DFT results

Within PBE0@PBE, InGaSe2 (R3m) (remark: doubtful: the step to a band edge, which was taken from another method's bands, may not hold here) is found to have a theoretical E$_{g}$^dir of 1.230 eV.

Within GLLB-SC, HfCl4 (P2/c) (+1% uniaxial strain along [001], other dimensions held) (remark: doubtful) is found to have a hole effective mass (harmonic mean over directions) of 1.872 m₀.

Within GGA-PBE, high quartz (silicon(IV) oxide) is found to have a theoretical E$_{g}$^dir of 5.728 eV. As measured, SiO2 (P42/mnm) has an optical gap of 8.75 eV (single crystal, 290 K, optical absorption threshold).

monoclinic Ba$_{3}$Pb$_{3}$P$_{4}$S$_{16}$ (C2/m, monoclinic) was studied in GGA-PBEsol, where its conduction-band effective mass equals 0.63 m₀.

hexagonal Na$_{6}$SiTe (P$\bar{6}$m2, hexagonal) was studied in optB88-vdW (remark: doubtful: the cell isn't fully relaxed), where its mean atomic volume equals 29 Å3/atom.

Within PET-MAD-S 1.6+D3(BJ) (machine-learned potential), trigonal CdBeSSe (P3m1, trigonal) is found to have a mean atomic volume of 21 Å3/atom.

Within GGA-PBE, orthorhombic Fe$_{7}$Pd (Cmmm, orthorhombic) (uniaxial strain ε = +2% along [100]) is found to have a d$_{max}$ from Pd to its first coordination shell of 3.001 Å and a strain averaged over the two transverse directions of -0.774 %.

Within rSCAN, tetragonal potassium trifluoromanganate (KMnF$_{3}$) (P4/mmm, tetragonal) is found to have a net magnetic moment μ of 0.0 μ_B/atom.

Within r²SCAN, hexagonal titanium monosulphide (TiS) (P6$_{3}$/mmc, hexagonal) is found to have a DOS within ~0.2 eV of E$_{F}$ of 0.532 states/eV per atom and a ⟨v$_{F}$⟩ of 2.699 10⁵ m/s.

Within MACE-MPA-0 (machine-learned potential), trigonal Al$_{2}$NP (P3m1, trigonal) ((10$\bar{1}$0) plane strained biaxially by -2.25%) is found to have an E(ε) − E(0) of 10.66 meV atom⁻¹ and an average in-plane stress (tensile positive) of -5.024 GPa.

A sheet of Sb2Te3 was studied in LDA (remark: without LO-TO splitting), where its top zone-centre optical mode equals 182 1/cm.

orthorhombic SnGeSi$_{2}$O$_{8}$ (Cmm2, orthorhombic) (uniaxial strain ε = -3% along [100]) was studied in revTPSS, where its theoretical bandgap energy equals 2.4 eV.

Within GGA-PBEsol, tetragonal ScCu$_{2}$PS$_{2}$ (I4/mmm, tetragonal) (uniaxial strain ε = -2% along [100]) is found to have a theoretical bandgap energy of 0.0 eV.

rhombohedral ZrTa$_{4}$C$_{5}$ (R$\bar{3}$m, rhombohedral) was studied in PET-MAD-S 1.6 (machine-learned potential), where its lowest optical phonon frequency at Γ (imaginary shown as negative) equals 74.67 1/cm.

monoclinic Sr$_{2}$ZrCN$_{4}$ (C2/m, monoclinic) was studied in GGA-PBE, where its mean atomic volume equals 14 Å3/atom.

orthorhombic magnesium metastannate (MgSnO$_{3}$) (Pnma, orthorhombic) was studied in r²SCAN, where its mean atomic volume equals 11 Å3/atom.

Within GGA-PBEsol, monoclinic CaZrNi$_{4}$Ge$_{4}$ (C2/m, monoclinic) ((100) plane strained biaxially by +0.5%) is found to have a mean atomic volume of 15 Å3/atom.

Within GGA-PBEsol, a sheet of MnFeSSe (-1.2% uniaxial strain in its plane, at right angles to a shortest lattice vector) (remark: doubtful) is found to have an in-plane lateral strain of 0.207 %.

cubic mercury(II) telluride (HgTe) (F$\bar{4}$3m, cubic) (uniaxial strain ε = +2.4% along [001]) was studied in GGA-PBEsol, where its lowest optical phonon frequency at Γ (imaginary shown as negative) equals 107.2 1/cm.

Within PBE+U, Ca4MnFe8O17 (C2) is found to have a net magnetic moment μ of 0.5 μ_B/atom.

MnCoPd3Pt3 (Pmm2) was studied in GGA-PBEsol, where its net magnetic moment μ equals 0.9 μ_B/atom.

Cs2RbInF6 (Fm-3m) was studied in GGA-PBEsol, where its conduction-band effective mass equals 0.50 m₀.

Within PET-MAD-S 1.6 (machine-learned potential), hexagonal Ti$_{2}$Al$_{3}$C$_{4}$ (P6$_{3}$/mmc, hexagonal) (ε$_{biax}$ = +1% in the (11$\bar{2}$0) plane, all other strains zero) is found to have an E(ε) − E(0) of 2.702 meV atom⁻¹ and an average in-plane stress (tensile positive) of 3.908 GPa.

Within r²SCAN+rVV10, cubic MgLu$_{2}$Ga (Fm$\bar{3}$m, cubic) is found to have a bulk modulus B of 59 GPa.

An isolated sheet of Bi$_{2}$Sb$_{2}$SeTe$_{5}$ was studied in rSCAN (remark: doubtful), where its electron affinity χ equals 4.2 eV.

monoclinic GaScN$_{2}$ (Cm, monoclinic) was studied in PET-MAD-S 1.6 (machine-learned potential), where its ΔH$_{f}$ equals -1.2 eV/atom.

Pb2TiMoO6 (Fm-3m, cubic) (in the Ba2TiMoO6 lattice) was studied in GGA-PBE (remark: doubtful), where its net magnetic moment μ equals 0.1 μ_B/atom.

trigonal CaMg$_{2}$Bi$_{2}$ (P$\bar{3}$m1, trigonal) ((0001) plane strained biaxially by +0.5%) was studied in r²SCAN, where its lowest optical phonon frequency at Γ (imaginary shown as negative) equals 58.19 1/cm.

Within GGA-PBE, TaNbMo2P4 (Imm2) (-1.6% biaxial strain in the (100) plane) is found to have a cell parameter a of 3.330 Å, a b of 12.87 Å, a lattice constant c of 5.590 Å, a density of 8.178 g/cm3, a nearest-neighbor distance averaged over all atoms of 2.461 Å and a minimum distance from Mo to its nearest neighbors of 2.445 Å.

monoclinic LaLuTa$_{2}$O$_{8}$ (P2, monoclinic) was studied in GGA-PBEsol, where its conduction-band effective mass equals 1.99 m₀.

NaFeO2 (R-3m) (spins alternating (11-20) planes) was studied in LDA, where its maximum local spin moment equals 0.944 μB and its energy relative to the ferromagnetically initialized state equals 44.68 meV per Fe atom. Experiment gives NaFeO2 (β, Pna21) an ordered moment of 4.2 μB (for Fe, 290 K).

La2AgZn (P4/mmm) was studied in PET-OMat-S (machine-learned potential), where its C$_{44}$ equals 25.78 GPa, its polycrystalline Poisson's ratio ν (Hill average) equals 0.297, its longitudinal wave velocity of the polycrystalline aggregate equals 3.276 km/s, its polycrystalline transverse sound velocity equals 1.760 km/s and its Debye temperature derived from elastic moduli equals 194.2 K.